| formula | space group | system | method | remark | result | observed |
|---|---|---|---|---|---|---|
| Sc3Ru2Ni | Cmmm | - | PET-OMat-S (machine-learned potential) | without LO-TO splitting | highest-frequency Γ mode without LO–TO splitting 259 cm-1 | - |
| ordered Hg0.2Zn0.8S0.2Se0.8 | R3m | (10-10)-plane biaxial strain: +1%, cell clamped out of plane | DFT (PBEsol) | - | strain-induced change in total energy 2.091 meV/atom; average in-plane stress (tensile positive) 1.434 GPa | - |
| ZnTiF6 (zinc hexafluorotitanate) | Fm-3m | - | HISS | - | calculated minimum direct band gap 7.793 eV | - |
| NaLi2AsBr6 | R-3 | - | DFT (r2SCAN) | doubtful | m_e* 2.54 m_0 | - |
| Pd4Se | P-421c | - | DFT (r2SCAN) | - | lowest Γ-point phonon frequency excluding acoustic modes (imaginary reported as negative) 64.27 cm-1 | - |
| W3Pt6CoCu2 | Cmmm | - | PBEsol+DMFT | - | largest long-lived d-shell local moment in the paramagnetic state 1.850 Bohr magnetons; max. d-shell μ_inst 1.977 Bohr magnetons | - |
| Sn3S5Se | P3m1 | on the lattice of V3S5Se | HSE06+D3(BJ) | - | DOS near E_F (about ±0.2 eV) 0.251 states/eV per atom | - |
| chalcopyrite magnesium silicon phosphide | - | - | DFT (r2SCAN) | without LO-TO splitting | highest-frequency Γ mode without LO–TO splitting 481 cm-1 | - |
| TaSe2 (tantalum diselenide) | R-3m | -1.5% uniaxial strain parallel to [11-20] | rVV10 | - | lowest Γ-point phonon frequency excluding acoustic modes (imaginary reported as negative) 137.5 cm-1 | - |
| Ag2ZnPbS4 | I-4 | biaxial ε_∥ = -1%, (001) plane | DFT (PBEsol) | - | strain-induced change in total energy 0.750 meV/atom; average in-plane stress (tensile positive) -0.524 GPa | - |
| Hf2N | P-3m1 | - | RPA@r2SCAN | - | ΔH_f -1.2 eV per atom | - |
| B4 zinc oxide | - | - | MACE-MPA-0 (machine-learned potential) | - | volume 12 Å3/atom | volume = 11.90 Å³/atom (293 K, diffraction) |
| LaMoN3 | P21/m | - | DFT (PBEsol) | - | Γ-point frequency of the computational cell's topmost phonon branch 922.5 cm-1 | - |
| Li2CN2 (lithium cyanamide) | R-3m | - | r2SCAN0 | - | volume 10 Å3/atom | Li2CN2 (I4/mmm): volume = 11.78 Å³/atom (diffraction) |
| antiperovskite Ba3SnO | - | - | PET-OMat-S (machine-learned potential) | - | volume 34 Å3/atom | volume = 32.34 Å³/atom (diffraction) |
| L10 MgIn | - | - | TM | - | DOS near E_F (about ±0.2 eV) 0.376 states/eV per atom; mean Fermi speed 13.31 10⁵ m/s | - |
| ordered Ge0.25Si0.75 | P3m1 | biaxial ε_∥ = -2.4%, (0001) plane | Tersoff (force field) | - | volume 20 Å3/atom | - |
| ScRhAu2 | P4/mmm | - | AM05 | - | volume 16 Å3/atom | - |
| HfPtSe2Te2 | Pm | - | HSE06+D3(BJ) | - | DOS near E_F (about ±0.2 eV) 0.067 states/eV per atom | - |
| W7Ag | C2/m | - | DFT (r2SCAN) | - | ΔH_f 0.3 eV per atom | - |
| ordered Ba0.5Ca0.5N2 | C2 | - | PET-OMat-S (machine-learned potential) | - | bulk modulus B_0 51 GPa | - |
| Sn3PbS2Se2 | C2/m | - | AK13 | doubtful | m_e* 0.19 m_0 | - |
| rutile TiO2 | P42/mnm | - | hybrid DFT (HSE06) | - | volume 10 Å3/atom | volume = 10.38 Å³/atom (diffraction) |
| Li4HF3 | Pm-3m | - | DD-r2SCANH | - | calculated E_g 11.5 eV | - |